DFT results

Within DFT-PBE, the (001) facet of MnP-type PtSi (6.0 Å thin film) is found to have a workfunction of 4.72 eV. In the lab, PtSi (Pnma) shows a work function of 4.97 eV. Within DFT-PBEsol, the (100) facet of TiMoSi2 (Pmn21) (3.9 Å thin film) is found to have a workfunction of 4.51 eV. The (010) facet of orthorhombic ZnGeN2 (9.7 Å thin film) was studied in revPBE, where its valence band maximum below the vacuum level equals 5.91 eV. Within PET-OMAD-S+D3(BJ) (machine-learned potential), a sheet of MoSSe (Cm) (2 layers) is found to have a cleavage energy of 0.88 J/m^2. Within PET-OMat-S (machine-learned potential), Ta3Ge5Si (C2) is found to have a lowest Γ-point phonon frequency excluding acoustic modes (imaginary reported as negative) of 85.63 cm^-1. Within DFT-PBE, VFeCoSi (F-43m) is found to have a magnetic moment per atom of 0.49 μ_B/atom. As measured, VFeCoSi (alloy, Fm-3m) has a saturation moment per atom of 0.525 μB (film, 10 K, saturation magnetisation). Within DFT-PBE, the point defect V_Cd^0 in CaCdSn (P31m) (27-atom host supercell) (remark: doubtful) is found to have an average DOS within approximately ±0.4 eV of the Fermi level of 0.249 states/eV per atom. A nanosheet of 2H-WTe2 (4 monolayers) was studied in DFT (LDA), where its conduction band minimum below the vacuum level equals 3.83 eV.